Computed values

potassium chloride by DFT-PBEsol → elastic constant C44 6.46 GPa, Poisson's ratio (Hill average) 0.271, longitudinal speed of sound in a polycrystal 3.958 km/s, transverse speed of sound in a polycrystal 2.219 km/s, elastic Debye temperature 235.6 K [experiment: C44 = 6.31 GPa (NaCl type, single crystal, 298 K, adiabatic), Poisson's ratio = 0.27 (sylvite, isotropic polycrystal average), longitudinal speed of sound = 3.945 km/s (rock salt, 295 K, Hill average from single-crystal elastic constants, ultrasonic pulse), transverse speed of sound = 2.18 km/s (sylvite, isotropic polycrystal average), Debye temperature = 230 K (low-temperature value)]
Ti2NbMoSi4 [Pmm2] by DFT-PBEsol → lowest optical phonon at the zone centre (negative if imaginary) 77.37 cm⁻¹
tetragonal Zr2PdZn3In2 [P-4m2, no. 115], on the lattice of Zr2PdCu3In2 by LAK → density of states within about 0.2 eV of the Fermi level 0.381 states/eV per atom
CaCd2ZnS4 [R3m] by DFT-HSE06 (remark: without LO-TO splitting) → highest zone-center phonon 342 cm-1
cubic Rh4Sn3Pb5 [P-43m, no. 215], -1.2% uniaxial strain along [110] by r²SCAN+rVV10+SOC → energy relative to the unstrained cell 0.116 meV/atom, uniaxial stress, positive in tension -0.299 GPa
cubic Mn2CoIn [F-43m, no. 216], -1% biaxial strain in the (111) plane by r²SCAN+rVV10 (remark: not the ground state) → density of states within about 0.2 eV of the Fermi level 0.649 states/eV per atom, mean Fermi velocity 3.488 10⁵ m/s, spin polarisation near the Fermi level -37.58 %, largest spin moment on one atom 3.749 μB, energy relative to the unstrained cell 1.710 meV/atom, mean in-plane stress, positive in tension -2.352 GPa
rhombohedral ordered Rb0.8K0.2H [R-3m, no. 166] by PET-OMat-S (machine-learned potential) → bulk modulus 11 GPa
hexagonal Ti2Ga [P63/mmc, no. 194] by PET-OMAD-S (machine-learned potential) → volume 16 Å³/atom [experiment: volume = 16.15 Å³/atom (diffraction)]
tetragonal Zr2AuAg [P4/mmm, no. 123], on the lattice of Zr2AuZn by DFT-PBEsol → density of states within about 0.2 eV of the Fermi level 1.063 states/eV per atom, mean Fermi velocity 4.370 10⁵ m/s, Drude plasma energy (mean over directions) 6.768 eV, Drude plasma energy (in the basal plane) 7.133 eV, Drude plasma energy (along c) 5.972 eV, resistivity times mean free path, ρλ (mean over directions) 6.040 10⁻¹⁶ Ω m²
tetragonal ordered Sc2Hf0.5Ti0.5In3 [I4/mmm, no. 139], +2.25% biaxial strain in the (001) plane by DFT-HSE06 → magnetic moment 0.1 μB/atom
tetragonal LiKMoO4 [I-4, no. 82], on the lattice of LiAgMoO4 by DFT-r2SCAN → mean distance to the nearest neighbour 1.877 Å, mean distance from the K site to its 4 nearest neighbours 2.508 Å
triclinic Al2SeSCl2 [P-1, no. 2] by DFT (LDA) → volume 23 Å³/atom